{"formula": "tungsten(IV) oxide", "sg": "Pbcn", "observed": "WO2 (P21/c): volume 11.09 Å³/atom (diffraction)", "xc": "r²SCAN+U", "volume [Å³/atom]": 12}
{"formula": "NbMoO4", "sg": "Pbcn", "xc": "r2SCAN", "volume [Å³/atom]": 11}
{"formula": "RbBa₆SrBi₃Te₃", "sg": "R3", "xc": "r²SCAN+rVV10", "volume [Å³/atom]": 41}
{"formula": "RbLi2Bi2SbTe3Se3", "sg": "R3m", "case": "no spin", "xc": "r²SCAN+rVV10", "volume [Å³/atom]": 31}
{"formula": "SmBe₂Si₂", "sg": "I4/mmm", "xc": "r2SCAN", "volume [Å³/atom]": 15}
{"formula": "Zr7MoB16", "sg": "P6/mmm", "xc": "r2SCAN", "volume [Å³/atom]": 10}
{"formula": "Fe4Co3Ir", "sg": "Im-3m", "xc": "r2SCAN", "volume [Å³/atom]": 12}
{"formula": "AgHg2AlO4", "sg": "P2/c", "xc": "PBEsol", "volume [Å³/atom]": 15}
{"formula": "zirconium(III) nitride", "sg": "P6₃/mmc", "observed": "ZrN (Fm-3m): volume 11.99 Å³/atom (diffraction)", "xc": "PBEsol", "volume [Å³/atom]": 12}
{"formula": "La₂Pt", "sg": "Pnma", "xc": "r2SCAN", "volume [Å³/atom]": 34}
{"formula": "BaCd₄Al₁₂Se₉S₁₂", "sg": "Cmm2", "xc": "r²SCAN+rVV10", "volume [Å³/atom]": 24}
{"formula": "ZnBeS₂", "sg": "Pna2₁", "xc": "r2SCAN", "volume [Å³/atom]": 17}
{"formula": "γ-copper monoiodide", "observed": "volume 29.08 Å³/atom (diffraction)", "xc": "HSE06+D3", "volume [Å³/atom]": 27}
{"formula": "La3O", "sg": "P63/mcm", "xc": "r2SCAN", "volume [Å³/atom]": 29}
{"formula": "KNaCuNbOTe₃", "sg": "P2₁/c", "xc": "r2SCAN", "volume [Å³/atom]": 32}
{"formula": "Li₁₆Zn₈Ge₈O₃₁(O₂)", "sg": "P1", "xc": "r2SCAN", "volume [Å³/atom]": 11}